HSE06 run on BePt7(SO4)8 [P-1] finished: computed E_g = 3.81 eV
HSE06 run on K2Sr3Br8 [C2/m] finished: computed E_g = 5.66 eV
r²SCANh run on ScGa17O18(AsO4)6 [P1, triclinic] finished: computed E_g = 4.47 eV
HSE06 run on Cs2PbTe2 [Ibam, orthorhombic] finished: computed E_g = 2.14 eV
G0W0 with spin-orbit coupling run on SrCaMgP2 [Cmc21] finished: computed E_g = 2.22 eV
HSE06 run on ordered Mg4Ta0.125Nb1.875O9 [P3, trigonal] finished: computed E_g = 5.29 eV
HSE06 run on CuPtPS2 [Cmc2_1, orthorhombic] finished: computed E_g = 0.71 eV
r²SCAN+rVV10 run on LiGeSbSe3 [Pmn21] finished: computed E_g = 0.17 eV
evGW0 run on brownmillerite barium indium oxide finished: computed E_g = 2.74 eV; vs experimental value: optical gap = 2.94 eV (at an unstated temperature, by diffuse reflectance spectroscopy, on a polycrystal)
HSE06 run on In17CrMo3O36 [P1, triclinic] finished: computed E_g = 3.04 eV
HSE06 run on Sr2CuFeO3S [P4/nmm, tetragonal] finished: computed E_g = 2.45 eV
r²SCAN0 run on Sc11Ga20TcO48 [F222, orthorhombic] finished: computed E_g = 4.49 eV
HSE06 run on Ag2InGaSe4 [I-4] finished: computed E_g = 1.16 eV; vs experimental value: AgGa0.5In0.5Se2 (alloy, I-42d): band gap = 1.4 eV (optical transmission edge)
HSE06 run on Ca2Bi2O5 [P-1, triclinic] finished: computed E_g = 3.75 eV
HSE06 run on KAg2AsO4 [I-42m, tetragonal] finished: computed E_g = 1.75 eV
r²SCAN0 run on rock-salt CaO [Fm-3m] finished: computed E_g = 6.43 eV; vs experimental value: band gap = 6.9 eV (direct, optical)
G0W0 with spin-orbit coupling run on TeSe [P1, triclinic] finished: computed E_g = 0.83 eV; vs experimental value: Se0.5Te0.5 (alloy, P3121): optical gap = 0.75 eV (approximate, nominal composition, optical absorption)
HSE06 run on CdZn4Se5 [I-4m2] finished: computed E_g = 2.16 eV; vs experimental value: Cd0.2Zn0.8Se (alloy, zincblende, F-43m): band gap = 2.37 eV (film, 300 K, spectroscopic ellipsometry)
r²SCAN run on HfGe2O6 [C2/c, monoclinic] finished: computed E_g = 4.75 eV
DD-r²SCANH with spin-orbit coupling run on Ba4Hf3O10 [I4/mmm, tetragonal] finished: computed E_g = 6.17 eV
HSE06 run on In7TiAs8S32 [I-4, tetragonal] finished: computed E_g = 1.87 eV
r²SCAN run on MnNi5 [C2/m, monoclinic] finished: computed E_g = 0.00 eV
HSE06+D3 run on Sr2Bi2S5 [P-3m1] finished: computed E_g = 1.69 eV
r²SCAN run on NdScSb [I4/mmm, tetragonal] (remark: 4f levels left out) finished: computed E_g = 0.00 eV
r²SCAN run on Zr11Os4 [Fm-3m, cubic] finished: computed E_g = 0.00 eV
HSE06 run on AgZn2GaS4 [I-42m, tetragonal] finished: computed E_g = 2.72 eV
G0W0 with spin-orbit coupling run on CsTe4Se2 [P1, triclinic] finished: computed E_g = 1.24 eV
DD-RSH-CAM with spin-orbit coupling run on Ba6Sc2Al4O15 [Cc, monoclinic] finished: computed E_g = 6.74 eV
r²SCAN+rVV10 run on Ta4Pd3Te16 [C2/m, monoclinic] finished: computed E_g = 0.00 eV; vs experimental value: band gap = 0 eV (metallic, no gap)
r²SCAN run on PbPt2O6 [P-31m, trigonal] finished: computed E_g = 0.00 eV
HSE06 run on zirconium(IV) oxide [Pca2_1, orthorhombic] finished: computed E_g = 5.54 eV; vs experimental value: ZrO2 (phase not stated): band gap = 5.8 eV
HSE06 run on CuMg2InSe4 [Pmn2_1, orthorhombic] finished: computed E_g = 1.89 eV